Simulation summary

When monoclinic Cd₆S₅Se (Cm) (biaxially strained by +3% in the (001) plane, cell otherwise fixed) is calculated with GLLB-SC, the theoretical direct band gap is 2.031 eV.

We ran SevenNet-0 (machine-learned potential) on trigonal Sn₂CGe (P3m1) (remark: doubtful: it relaxed to a cell whose proportions differ from the given one's by over 8%) and found that its elastic constant C44 is 18.72 GPa.

We ran MACE-MPA-0 (machine-learned potential) on B2Al2N3P (Pm) and found that its ΔEf is -0.78 eV per atom.

When WMoSi2C4 (P3m1) (P3m1 order with 30% unlike pairs) is calculated with DFT-PBEsol, the D_calc is 6.936 g/cm3, the mean nearest-neighbour distance is 1.929 Å, the unit cell dimension a is 3.094 Å and the cell parameter along the c axis is 22.18 Å.

We ran DFT-PBE on rhombohedral Li₂Cr₃TeO₈ (R3̄m) and found that its largest local magnetic moment (spin contribution) is 2.938 Bohr magnetons.

When LiCd2 (P6/mmm) (on the lattice of LiAg2) is calculated with PBE+D3(BJ), the lowest zone-center optical phonon frequency (negative if imaginary) is -67.87 cm^-1.

We ran DFT-PBE on monoclinic hafnium zirconium titanium oxide HfZr₂TiO₈ (Pm) (-1% isotropic strain within the (010) plane) and found that its maximum first-shell Zr–neighbour separation r_max is 2.332 Å and its (010) out-of-plane strain is 0.719 %.

When orthorhombic intermetallic MnZn₃ (Cmmm) is calculated with DFT-PBE (remark: not the ground state), the density of states within about 0.2 eV of the Fermi energy is 0.604 states/eV per atom, the mean magnitude of the group velocity on the Fermi surface is 4.066 10⁵ m/s, the spin polarization near the Fermi level is -41.77 % and the largest local magnetic moment (spin contribution) is 2.654 Bohr magnetons. In the lab, MnZn3 (α) shows an ordered moment of 2.5 μB (for Mn, neutron diffraction).

We ran PBE+D3(BJ) on CaZrO2I2 (P4mm) (at 1 GPa) and found that its relative change in volume ΔV/V0 is -2.777 %.

We ran DFT-PBE on orthorhombic SbNbTe₄ (Cmmm) (remark: doubtful: it includes the strain energy of another functional's geometry) and found that its ΔEf is -0.02 eV per atom.

When orthorhombic platinum monosilicide (Pnma) (uniaxially strained by -1% along [100]) is calculated with DFT-PBEsol, the unit cell dimension a is 5.529 Å, the lattice constant b is 3.621 Å, the cell parameter along the c axis is 5.929 Å, the D_calc is 12.49 g/cm3, the mean nearest-neighbour distance is 2.417 Å and the shortest Pt–neighbor distance in the first coordination shell is 2.417 Å. As measured, PtSi (Pnma) has a = 5.577, b = 3.587, c = 5.916 Å (diffraction, on the paper's own axes). As measured, unstrained PtSi (Pnma) has a density of 12.4 g/cm³ (300 K).

When bulk Janus 3R-MoSSe (uniaxially strained by -2% along [112̄0]) is calculated with HSE06@PBE, the theoretical E_gap is 1.11 eV. When MoSSe (P3m1) is measured, the optical gap is 1.68 eV (film, 1 layer, photoluminescence).